Simulation summary

Formula; Space group; System; Functional; Result; experiment
2H-copper gallium oxide; P6_3/mmc; -; GW (G₀W₀@PBEsol); calculated direct band gap 3.025 eV; CuGaO2 (Pna21): band gap = 1.47 eV (powder, diffuse reflectance absorption edge)
ordered InSb0.25As0.75; P3m1; biaxially strained by -1.6% in the (0001) plane; PBEsol; "strain energy per atom 5.157 meV/atom; avg. in-plane stress (+ = tension) -1.776 GPa"; -